Calculated properties

PET-OMAD-S (machine-learned potential) gives Ag7Pt in Fm-3m a polycrystalline shear modulus in the Voigt-Reuss-Hill approximation of 45.94 GPa, a polycrystalline Young's modulus (Hill) of 123.6 GPa, an elastic modulus C$_{11}$ of 169.1 GPa, an elastic modulus C$_{12}$ of 115.6 GPa, an elastic modulus C$_{44}$ of 65.99 GPa and a Poisson's ratio (Voigt–Reuss–Hill average) of 0.346. GGA-PBEsol predicts that RuIr$_{2}$ intermetallic in I4/mmm, No. 139 has a N(E) within ~0.2 eV of E$_{F}$ of 0.824 states/eV per atom, a mean Fermi velocity ⟨v$_{F}$⟩ of 6.552 10⁵ m/s, a Drude plasma energy ħω_p averaged over directions of 9.191 eV, a Drude ħω_p (ab-plane component) of 9.630 eV, a bare c-axis plasma frequency ω$_{p}$,c of 8.244 eV and a (ρλ)_avg over directions of 4.561 10⁻¹⁶ Ω m². LDA gives AsIn$_{2}$N in P4/mmm, No. 123 a N(E) within ~0.2 eV of E$_{F}$ of 0.442 states/eV per atom and a mean Fermi velocity ⟨v$_{F}$⟩ of 5.573 10⁵ m/s. GGA-PBEsol gives cadmium mercury beryllium sulfide (CdHg$_{2}$BeS$_{4}$) in Cm, No. 8 a volume of 21.9 Å³ per atom. PET-OMAD-S (machine-learned potential) gives ordered Hf$_{0.5}$Zr$_{0.5}$C in P4/mmm, No. 123 a volume of 12.5 Å³ per atom. WC predicts that KHBr2 in R-3m has a lowest q = 0 optical phonon frequency ν$_{opt}$ (minus sign if imaginary) of 51.36 1/cm. DSH predicts that AlBN$_{2}$ in Cm, No. 8 (biaxial ε$_{∥}$ = +0.75%, (001) plane) has a calculated direct band gap of 5.510 eV. TASK gives Mg$_{5}$S$_{3}$Se$_{3}$Zn in R3, No. 146 a harmonic average of the effective mass of holes over crystal directions of 0.826 m_e. GGA-PBEsol predicts that CuGa3Sb2Se2 in P-4m2 (remark: without LO-TO splitting) has an ω$_{max}$(Γ) of 238 1/cm. PBEsol on HSE06 bands + SOC gives wurtzite SZn in P6$_{3}$mc, No. 186 an isotropically averaged electron mobility μ$_{e}$ at 300 K of 437.8 cm² V⁻¹ s⁻¹, an electron mobility in the ab plane at 300 K of 425.3 cm² V⁻¹ s⁻¹, a c-axis electron mobility at 300 K of 462.9 cm² V⁻¹ s⁻¹, a μ$_{e}$ along the stress axis at 300 K of 425.3 cm² V⁻¹ s⁻¹, a μ$_{n}$ (⊥ stress, avg., 300 K) of 444.1 cm² V⁻¹ s⁻¹ and a one-third of the trace of the hole mobility tensor at 300 K of 37.06 cm² V⁻¹ s⁻¹. As measured, SZn (F-43m) has an electron mobility of 110 cm²/(V s) (295 K). As measured, SZn (wurtzite, P63mc) has an electron mobility of 165 cm²/(V s) (along c, drift mobility). As measured, SZn (α, wurtzite, P63mc) has an electron mobility of 165 cm²/(V s) (in the basal plane). As measured, SZn (β, zincblende, F-43m) has a hole mobility of 10 cm²/(V s). MACE-MPA-0 (machine-learned potential) gives Br$_{2}$ClCs$_{3}$ in Immm, No. 71 a volume of 47.5 Å³ per atom. GGA-PBEsol predicts that GaPO4 in I-4 has a volume of 15.1 Å³ per atom. Measurements on GaPO4 (P3121) find a volume of 12.60 Å³/atom (173 K, diffraction). LDA gives AsGa$_{6}$N$_{2}$P$_{3}$ in P3m1, No. 156 a volume of 17.1 Å³ per atom. EAM (force field) gives PdAu$_{5}$ intermetallic in Cmmm, No. 65 a volume of 16.6 Å³ per atom. GGA-PBEsol gives AlCd$_{2}$N$_{4}$P in Pmn2$_{1}$, No. 31 (remark: doubtful) a mean electronic dielectric constant ε$_{∞}$ of 5.914 and a n$_{avg}$ (long-wavelength limit, mean over directions) of 2.432. PET-MAD-S 1.6 (machine-learned potential) gives ordered Cd$_{0.8}$Zn$_{0.2}$Se$_{0.2}$Te$_{0.8}$ in I-4m2, No. 119 (biaxial ε$_{∥}$ = -2.25%, (001) plane) (remark: without LO-TO splitting) an ω$_{max}$(Γ) of 193 1/cm. r²SCAN gives ordered Ba$_{0.5}$Ca$_{1.5}$Zn in P4mm, No. 99 an elastic modulus C$_{33}$ of 35.47 GPa, an elastic modulus C$_{44}$ of 12.53 GPa, a Poisson's ratio (Voigt–Reuss–Hill average) of 0.237, a longitudinal wave velocity of the polycrystalline aggregate of 3.569 km s⁻¹, a polycrystalline shear wave velocity of 2.095 km s⁻¹ and a Debye temperature from elastic constants of 215.1 K. HSE gives HfVGe in P4/nmm (remark: doubtful: it includes the strain energy of another functional's geometry) a ΔE$_{f}$ of -0.75 eV atom⁻¹. LAK predicts that Mg$_{4}$PbSeTe$_{4}$ in I4/mmm, No. 139 (P = 6 GPa) has a volume of 25.2 Å³ per atom. GGA-PBEsol predicts that ordered BeSe$_{0.4}$Te$_{0.6}$ in I-4m2, No. 119 has a Debye temperature from elastic constants of 368.5 K. HSE gives hexagonal Sc3In in P63/mmc (remark: without LO-TO splitting) an ω$_{max}$(Γ) of 248 1/cm. HSE predicts that Ag2Au in I4/mmm has a N(E) within ~0.2 eV of E$_{F}$ of 0.199 states/eV per atom and a mean Fermi velocity ⟨v$_{F}$⟩ of 14.33 10⁵ m/s. GGA-PBEsol gives Hf2FeCoAl8 in I4/mmm a lowest q = 0 optical phonon frequency ν$_{opt}$ (minus sign if imaginary) of 110.8 1/cm. r²SCAN predicts that ordered Sn$_{0.25}$Ge$_{0.125}$Si$_{0.625}$ in P3m1, No. 156 has a N(E) within ~0.2 eV of E$_{F}$ of 0.058 states/eV per atom. PET-OMat-S (machine-learned potential) gives Cl$_{6}$GeK$_{2}$Zn in R3, No. 146 a ΔE$_{f}$ of -1.55 eV atom⁻¹. LDA gives 1T-PdSe$_{2}$ in P-3m1, No. 164 a N(E) within ~0.2 eV of E$_{F}$ of 0.415 states/eV per atom and a mean Fermi velocity ⟨v$_{F}$⟩ of 5.118 10⁵ m/s. r²SCAN predicts that Ta2CrIr in P4/mmm (-1.2% biaxial strain in the (001) plane) (remark: without LO-TO splitting) has an ω$_{max}$(Γ) of 284 1/cm. rSCAN predicts that titanium tin oxide (TiSnO$_{4}$) in I-4m2, No. 119 (biaxial ε$_{∥}$ = +3%, (001) plane) has a calculated direct band gap of 2.941 eV. evGW0@PBEsol gives Au$_{3}$NbSeTe$_{3}$ in R3m, No. 160 a calculated energy band gap of 1.43 eV. GW (G0W0 from HSE06) gives As$_{2}$BaO$_{8}$Ti in C2/m, No. 12 a calculated energy band gap of 5.65 eV. GGA-PBEsol gives potassium lithium fluoride (KLi$_{2}$F$_{3}$) in I4/mmm, No. 139 a static ε$_{r}$ of 8.7. BLYP+D3(BJ) gives BeCd3S4 in P-43m (+1% biaxial strain in the (001) plane, other dimensions held) (remark: without LO-TO splitting) an ω$_{max}$(Γ) of 465 1/cm.